Benchmark for KMoP2O7 (P21/c)

Volume: calculated: r²SCAN+U 14.14 Å³/atom | measured: 13.87 Å³/atom (diffraction); 13.86 Å³/atom (diffraction)